{"formula": "Ta2Re2SeTe7", "sg": "P3m1", "case": "at 4.5 GPa", "xc": "optB88-vdW", "calculated band gap [eV]": 0.00}
{"formula": "GaS", "case": "sheet, +1.6% uniaxial strain in its plane, at right angles to a shortest lattice vector, other dimensions held", "xc": "revPBE+D3(BJ)", "calculated band gap [eV]": 2.50}
{"formula": "monoclinic ordered CoGe0.25Si0.75", "sg": "P2_1", "case": "uniaxial strain ε = +2.4% along [010]", "xc": "LDA", "calculated band gap [eV]": 0.00}
{"formula": "tetragonal Na2Zn2O3", "sg": "P4_32_12", "case": "-1% isotropic strain within the (100) plane", "xc": "HSE06@PBE", "calculated band gap [eV]": 3.02}
{"formula": "Sr2Zr2OSe5", "sg": "Amm2", "case": "at 4.5 GPa", "xc": "PBE", "calculated band gap [eV]": 0.00}
{"formula": "tetragonal CdTeMoO6", "sg": "P-42_1m", "case": "+2% (001) biaxial strain, out-of-plane dimension fixed", "xc": "HSE06@PBE", "calculated band gap [eV]": 4.64, "measured": "unstrained CdTeMoO6 (tetragonal, P-421m): band gap = 3.59 eV"}
{"formula": "trigonal ordered Sn0.5Ge0.5", "sg": "P3m1", "case": "at the lattice parameters of InSn", "xc": "PBE", "calculated band gap [eV]": 0.00}
{"formula": "trigonal ordered Cd0.5Zn0.5Te", "sg": "P-3m1", "xc": "LDA", "remark": "doubtful: the gap is so narrow that the bands may be crossed or inverted", "calculated band gap [eV]": 0.13}
{"formula": "trigonal TiSi2NbC4", "sg": "P3m1", "case": "-2.4% isotropic strain within the (0001) plane", "xc": "r²SCAN", "calculated band gap [eV]": 0.00}
{"formula": "monoclinic InAuAlAs3", "sg": "Cm", "case": "at the lattice parameters of InGaAlAs3", "xc": "r²SCAN", "calculated band gap [eV]": 0.00}
{"formula": "rhombohedral Ta4Nb3C7", "sg": "R-3m", "case": "-1.5% isotropic strain within the (0001) plane", "xc": "PBE", "calculated band gap [eV]": 0.00}
{"formula": "tetragonal MgSn3O4", "sg": "I4mm", "xc": "LDA+U", "calculated band gap [eV]": 1.45}
{"formula": "MgZn3O4", "sg": "P3m1", "case": "+1.6% biaxial strain in the (0001) plane", "xc": "PBEsol+D3", "calculated band gap [eV]": 1.33, "measured": "Mg0.25Zn0.75O (alloy, wurtzite, P63mc): band gap = 3.8 eV (film, 300 K, optical absorption)"}
{"formula": "B2 CsI", "xc": "GW (G0W0 from PBE)", "calculated band gap [eV]": 5.81, "measured": "band gap = 6.4 eV (host lattice of activated phosphor)"}
{"formula": "Ge3Si3N8", "sg": "P-6", "case": "+3% biaxial strain in the (0001) plane", "xc": "PBE0@PBE", "calculated band gap [eV]": 4.69}
{"formula": "2H-CuGaO2", "sg": "P6_3/mmc", "xc": "LDA", "calculated band gap [eV]": 0.98, "measured": "CuGaO2 (phase not stated): optical gap = 3.6 eV (direct absorption edge, at F and L points)"}
{"formula": "rhombohedral PbAl2ZrO6", "sg": "R32", "case": "at the lattice parameters of BaAl2ZrO6", "xc": "PBEsol", "calculated band gap [eV]": 2.21}
{"formula": "Sb2S3", "case": "nanosheet", "xc": "HSE06@PBE", "calculated band gap [eV]": 1.76}
{"formula": "rhombohedral RbAuC2N2", "sg": "R-3", "xc": "PBE0@PBE", "calculated band gap [eV]": 5.07}
{"formula": "BiSbSeTe2", "case": "nanosheet, uniaxially strained in-plane by +4.5%, normal to a shortest lattice vector", "xc": "PW91", "calculated band gap [eV]": 0.41}
{"formula": "orthorhombic ordered Zr0.8Hf0.2S2", "sg": "Immm", "xc": "HSE06", "calculated band gap [eV]": 0.53}
{"formula": "Cs2LiInBr6", "sg": "P4/mmm", "case": "P4/mmm order with 67% unlike pairs", "xc": "PBEsol", "calculated band gap [eV]": 1.08}
{"formula": "orthorhombic NbSi2C2Sn", "sg": "Imm2", "case": "at 3 GPa", "xc": "LDA", "calculated band gap [eV]": 0.00}
{"formula": "hexagonal Ti12Pb2TlSn", "sg": "P-6m2", "xc": "rev-vdW-DF2", "calculated band gap [eV]": 0.00}
{"formula": "C54 TiSi2", "sg": "Fddd", "case": "+2.4% uniaxial strain along [010], other dimensions held", "xc": "PW91", "calculated band gap [eV]": 0.00, "measured": "unstrained TiSi2 (Fddd): band gap = 0 eV (a metal, no gap)"}
{"formula": "trigonal ZrTi2N3", "sg": "P-3m1", "case": "+3% (10-10) biaxial strain, out-of-plane dimension fixed", "xc": "PBEsol", "calculated band gap [eV]": 0.00}
{"formula": "hexagonal PbS", "sg": "P6_3/mmc", "case": "initially wurtzite", "xc": "mBJ+SOC", "calculated band gap [eV]": 1.47, "measured": "PbS (Fm-3m): band gap = 0.4 eV (bulk)"}
{"formula": "orthorhombic tridymite (SiO2)", "sg": "C222_1", "case": "+1.5% (001) biaxial strain, out-of-plane dimension fixed", "xc": "HSE06@PBE", "calculated band gap [eV]": 7.36, "measured": "unstrained SiO2 (phase not stated): band gap = 9.0 eV (indirect)"}
{"formula": "trigonal HfSiCSn", "sg": "P3m1", "case": "at the lattice parameters of GeSiCSn", "xc": "rev-vdW-DF2", "calculated band gap [eV]": 0.00}
{"formula": "rhodochrosite (MnCO3)", "case": "+1% isotropic strain within the (10-10) plane", "xc": "PBEsol", "calculated band gap [eV]": 2.12}
{"formula": "FeB-type YNi", "case": "-1.6% isotropic strain within the (001) plane", "xc": "rSCAN", "calculated band gap [eV]": 0.00}
{"formula": "TiNiTe4", "sg": "P2/m", "xc": "PBE", "calculated band gap [eV]": 0.00}